melilite-type La2Be2GeO7 by HSE06 -> calculated electronic band gap 6.0 eV
EuReO4 in Cmcm by HSE06 -> calculated electronic band gap 0.0 eV
V3OF11 in P-1 by r2SCAN+U+rVV10 -> calculated electronic band gap 1.8 eV
K2Hg2(SO3)Cl4 in P21/m by HSE06 -> calculated electronic band gap 3.5 eV
potassium lanthanum actinium oxide K2LaAcO4 in P2/m by HSE06 -> calculated electronic band gap 4.8 eV
U2(C2O4)F6·2H2O in C2/c by HSE06 -> calculated electronic band gap 3.5 eV
intermetallic MnAg3Au6 in P-1 by r²SCAN -> calculated electronic band gap 0.0 eV
BaEuCu2S2F2 in P4mm by HSE06 -> calculated electronic band gap 2.3 eV
FrCdCmTe3 in Cmcm by r2SCAN+rVV10 -> calculated electronic band gap 2.0 eV
AuCr(SO4)2 in C2/m by HSE06 -> calculated electronic band gap 3.5 eV
Hf5TiN6 in C2/m by HSE06 -> calculated electronic band gap 0.0 eV
C11H11CuNO7 in P-1 by r2SCAN+rVV10 -> calculated electronic band gap 1.9 eV
rubidium calcium europium antimonide Rb2CaEuSb2 in P-4m2 by HSE06 -> calculated electronic band gap 1.9 eV
sodium arsenide NaAs in P212121 by HSE06 -> calculated electronic band gap 1.1 eV
cesium thallium protactinium fluoride Cs2TlPaF8 in I-4m2 by HSE06 -> calculated electronic band gap 5.4 eV
strontium indium tantalum oxide Sr2InTaO6 in I4/m by GW (G0W0 from r2SCAN) -> calculated electronic band gap 6.6 eV; vs lab value: Sr2InTaO6 (P21/c): band gap 3.84 eV (powder, diffuse reflectance)
zirconium nickel silicide Zr2Ni2Si3 in Cmcm by r²SCAN -> calculated electronic band gap 0.0 eV
Li3SmTb2Te6 in C2/m by r2SCAN+rVV10 (remark: 4f levels left out) -> calculated electronic band gap 1.1 eV
CrFeIr2 in Pmm2 by r²SCAN -> calculated electronic band gap 0.0 eV
wolframite-type ScNbO4 in P2/c by GW (G0W0 from r2SCAN) -> calculated electronic band gap 5.5 eV; vs lab value: band gap 4.8 eV (monoclinic wolframite-type, powder, UV-vis diffuse reflectance)
Cd3PCl3 in P-3m1 by HSE06 -> calculated electronic band gap 2.9 eV; vs lab value: Cd3PCl3 (phase not stated): optical gap 2.7 eV (UV-visible absorption)
palladium platinum silver antimonide PdPtAgSb in F-43m by HSE06 -> calculated electronic band gap 0.0 eV
intermetallic Mg3Ag7In2 in I4/mmm by r²SCAN -> calculated electronic band gap 0.0 eV
barium nickel fluoride BaNiF4 in Cmc21 by GW (G0W0 from r2SCAN) -> calculated electronic band gap 7.2 eV